Simulation summary

optPBE-vdW gives tetragonal Al2PAs in P-4m2, no. 115 (-2.4% uniaxial strain along [001]) a volume of 22.1 Å³/atom.
GFN1-xTB (tight binding) predicts that trigonal W4S3Se5 in P3m1, no. 156 (remark: doubtful: it relaxed to a cell whose proportions differ from the given one's by over 8%) has a volume of 18.1 Å³/atom.
r2SCAN meta-GGA predicts that rhombohedral CsSr2O6I in R3, no. 146 has a bulk modulus of 64 GPa.
HSE06+D3 predicts that orthorhombic BFCl2 in Cmcm, no. 63 (at 6 GPa) has a calculated band gap of 6.25 eV.
HSE06 hybrid DFT predicts that Sr4B2O6BrCl in P3m1 (on the lattice of Ba4B2O6BrCl) has a calculated band gap of 4.52 eV.
DFT (PBEsol) gives monoclinic Ir2Cu5 in C2/m, no. 12 an energy of formation of 0.15 eV/atom.
r²SCAN+D4 gives tetragonal K2Cd2F4BrCl in I4mm, no. 107 (remark: doubtful) a hole mass (harmonic mean over directions) of 2.606 m_e.
rMS-RPBEl gives trigonal GaAl2N3 in P-3m1, no. 164 (+3.6% shear strain between [0001] and [1-100]) a calculated smallest direct gap of 3.999 eV. When GaAl2N3 (alloy, P63mc) is measured, the band gap is 4.87 eV (film, optical transmittance and reflectance).
HSE06 hybrid DFT gives tetragonal BaCaIn2Al2Te8 in P422, no. 89 a calculated band gap of 1.48 eV.
PET-MAD-S 1.6 (machine-learned potential) gives monoclinic FrAgF5 in C2/m, no. 12 (+2% biaxial strain in the (010) plane) (remark: without LO-TO splitting) a top optical phonon of 605 cm-1.
HSE12s predicts that orthorhombic VWAuPt in Pmmm, no. 47 has a volume of 14.9 Å³/atom.
DFT (PBEsol) gives tetragonal Sr2CaAu in P4mm, no. 99 a phonon-limited resistivity at 300 K of 19.8 μΩ cm.
PET-OMAD-S (machine-learned potential) gives cubic CaCd3F8 in Pm-3m, no. 221 an energy of mixing from CaF2 and CdF2 in the Fm-3m structure of 0.845 meV/atom.
DFT-LDA gives Ca2Pt3Si in R-3m (remark: doubtful: it includes the strain energy of another functional's geometry) an energy of formation of -1.04 eV/atom.
PET-MAD-S 1.6+D3(BJ) (machine-learned potential) predicts that monoclinic Zn3PI3 in Pm, no. 6 has an energy of formation of -0.71 eV/atom.
r2SCAN meta-GGA predicts that tetragonal Ca2SSe in P4/mmm, no. 123 (+0.75% biaxial strain in the (001) plane) has a lattice constant a of 4.152 Å, a lattice constant c of 5.813 Å, a density of 3.168 g/cm³, a mean distance to the nearest neighbour of 2.906 Å, a shortest distance from Ca to its first shell of neighbours of 2.906 Å and a longest distance from Ca to its first shell of neighbours of 2.936 Å.
DFT (PBEsol) predicts that hexagonal LaCu2Al3 in P6/mmm, no. 191 (remark: without LO-TO splitting) has a top optical phonon of 416 cm-1.
PET-MAD-S 1.6 (machine-learned potential) gives rhombohedral Au2CuIn2Sn in R3m, no. 160 (remark: without LO-TO splitting) a top optical phonon of 169 cm-1.
HSE06 hybrid DFT predicts that hexagonal Ta2VN3 in P-62c, no. 190 has a volume of 10.6 Å³/atom.
vdW-DF-cx predicts that monoclinic RbScGeBr2Cl4 in C2, no. 5 has an energy of mixing from RbScGeCl6 and RbScGeBr6 in the P312 structure of -3.121 meV/atom.
r²SCAN+D3(BJ) predicts that orthorhombic InAlAsSb in P2221, no. 17 (remark: doubtful: it includes the strain energy of another functional's geometry) has an energy of formation of -0.32 eV/atom.
r²SCAN+rVV10 gives CaLuLiS3 in C2/m a mean electron mass of 0.39 m_e.
PET-OMat-S (machine-learned potential) gives tetragonal Ba2Sb in I4/mmm, no. 139 (-1.5% uniaxial strain along [110]) a volume of 43.9 Å³/atom.
DFT (PBEsol) predicts that tetragonal SrAl4 in I4/mmm, no. 139 has a shear modulus (Hill average) of 23.44 GPa, a Young's modulus (Hill average) of 61.92 GPa, an elastic constant C11 of 78.52 GPa, an elastic constant C12 of 48.62 GPa, an elastic constant C13 of 35.73 GPa and an elastic constant C33 of 126.5 GPa.